Calculated properties

compound  symmetry  case  experiment  theory  remark  result
CdI2-type hafnium disulfide  -  neutral Vac(S), +3% biaxial strain in the (0001) plane, 27-atom supercell  undoped HfS2 (P-3m1): band gap 2.0 eV (indirect)  PBE+D3(BJ)  -  calculated widest gap near the Fermi level 1.200 eV; calculated gap between filled and empty levels 0.000 eV
WAl12  Im-3  neutral H interstitial, 26-atom cell  -  DFT (PBEsol)  -  largest shift of a host atom 0.023 Å
ordered CdSe0.5Te0.5  R3m, #160  Sb(Te), site fraction 1/7  -  rSCAN  -  calculated widest gap near the Fermi level 0.454 eV; calculated gap between filled and empty levels 0.000 eV
rock-salt YSb  Fm-3m  La substituting for Y, 1 in 16  -  DFT (PBE)  -  lattice constant a 6.229 Å; mean distance from the doped site to its 6 nearest neighbours 3.174 Å; change in volume per atom 1.103 %
ordered Zr0.5Ti0.5O2  I-4m2, #119  Si(Ti), site fraction 1/5  undoped Zr0.5Ti0.5O2 (alloy, Pbcn): band gap 3.65 eV (diffuse reflectance at room temperature)  BLYP  -  calculated widest gap near the Fermi level 2.447 eV; calculated gap between filled and empty levels 2.447 eV
EuInCdSb2 (europium indium cadmium antimonide)  P3m1, #156  -  -  LDA (VWN)  -  density of states within about 0.4 eV of the Fermi level 1.017 states/eV per atom; spin polarisation near the Fermi level 73.03 %; largest spin moment on one atom 6.780 μB
Pb2Si4C3Ge3  Cm, #8  -  -  DFT (PBEsol)  -  density of states within about 0.4 eV of the Fermi level 0.287 states/eV per atom
stishovite (silica)  -  -  optical gap 8.75 eV (single crystal, 290 K, optical absorption threshold)  revPBE  -  calculated band gap 5.1 eV
Rb2ScTlCl6  Fm-3m  -  -  DFT (PBE)  doubtful: it includes the strain energy of another functional's geometry  energy of formation -1.9 eV per atom
ZrNb2CN2  Immm, #71  (010) slab, film thickness 9.0 Å  -  DFT (PBEsol)  doubtful: the k-mesh, or the interpolation on it, may be too coarse  work function 2.9 eV
Co2Ni2SiGe  Pm  -  -  SevenNet-l3i5 (machine-learned potential)  -  shear modulus (Hill average) 60.22 GPa; Young's modulus (Hill average) 162.5 GPa; Poisson's ratio (Hill average) 0.349
Ti2ZrCN2  I4mm  (110) surface, 6.5 Å film  -  DFT (r2SCAN)  -  work function 2.9 eV
In  Im-3m  (111) surface, 14.3 Å film  In (I4/mmm): mean surface energy 0.63 J/m² (generally measured just below the melting point)  DFT (PBE)  doubtful  surface energy 0.3 J/m²
CrTiS4  Cmmm  neutral Cr vacancy, 24-atom cell, from the pure elements  -  vdW-DF-C09  -  defect formation energy 3.6 eV
ordered Ta0.5Nb0.5B  Amm2, #38  Cl(B) (site 1 of 2), doped with 25% chlorine  -  DFT (PBEsol)  -  lattice constant a 3.498 Å; lattice constant b 3.271 Å; lattice constant c 8.548 Å; mean distance from the doped site to its 2 nearest neighbours 2.392 Å; change in volume per atom 9.509 %
CuPt-type In0.5Ga0.5As  -  (11-20) slab, film thickness 8.3 Å  -  DFT (r2SCAN)  -  ionization potential 5.2 eV
AuCuSn2 intermetallic  Imm2, #44  (010) slab, film thickness 10.5 Å  -  DFT (PBEsol)  -  mean distance to the nearest neighbour 2.636 Å; distance between the film's outermost nuclei 10.21 Å; shortest distance between two atoms 2.482 Å
CuPt-ordered GaAs0.5Sb0.5  -  Al(Ga) (next to 3 As and 1 Sb), site fraction 1/14  -  DFT (PBE)  -  density of states within about 0.4 eV of the Fermi level 0.036 states/eV per atom
MoReS3Te  P3m1, #156  -  -  rev-vdW-DF2  -  density of states within about 0.4 eV of the Fermi level 0.319 states/eV per atom
NbWGe2Si2  -  (100) film, about 12 Å thick (on the ordered crystal's own axes), with Hf for the outermost Ge  -  rev-vdW-DF2  -  work function 3.5 eV
3R-CuRhO2  -  -  a = 3.082, c = 17.094 Å (powder X-ray diffraction at room temperature)  DFT (PBEsol)  -  lattice constant a 3.072 Å; lattice constant c 16.95 Å; density 7.135 g/cm³; mean distance to the nearest neighbour 1.877 Å; shortest distance between two atoms 1.824 Å
InGaY2N4 (indium gallium yttrium nitride)  P-42m, #111  Cd(In), site fraction 1/4  -  DFT (PBE)  doubtful  net spin moment of the cell 0.155 μB; largest spin moment on one atom 0.010 μB
CuNiSe2  P3m1  -  -  DFT (r2SCAN)  -  volume 18 Å³ per atom
zinc-blende cadmium selenide  F-43m, #216  -  band gap 1.7 eV (sphalerite, 300 K, direct)  optB88-vdW  -  calculated smallest direct gap 0.361 eV
B3N2P  P3m1, #156  neutral Vac(B) (next to 3 N), calculated in a cell of 24 atoms  -  DFT (r2SCAN)  -  mean outward shift of the defect site's first shell of neighbours 0.168 Å; largest shift of a host atom 0.192 Å
FeCoAs2 (iron cobalt arsenide)  Pmn2_1, #31  -  -  PW91  doubtful: it includes the strain energy of another functional's geometry  energy of formation -0.3 eV per atom
In3GaAlPAs4  Cm  -  -  DFT (PBEsol)  -  energy of formation -0.3 eV per atom
Rb2SBr3I3  R3m, #160  Sr(Rb) (site 1 of 2), doped with 25% strontium  -  DFT (PBE)  doubtful  net spin moment of the cell 0.081 μB; largest spin moment on one atom 0.020 μB
InAlPSb  R3m  (11-20) surface, 8.6 Å film  -  HSE06@PBE  -  electron affinity 3.7 eV
diamond cubic Si  Fd-3m  (110) surface, 9.6 Å film, hydrogen-capped  -  DFT (LDA)  -  surface energy relative to the bulk and H2 molecules 0.113 J/m²
L12 Ni3Fe  Pm-3m, #221  -  volume 11.14 Å³/atom (diffraction)  MEAM (force field)  -  volume 11 Å³ per atom
ScInAlN3 (scandium indium aluminum nitride)  P3m1, #156  Pb(In), site fraction 1/4  -  DFT (r2SCAN)  doubtful: the moment doesn't fit the electron count, so bands are partly filled on this k-mesh  net spin moment of the cell 0.708 μB; largest spin moment on one atom 0.141 μB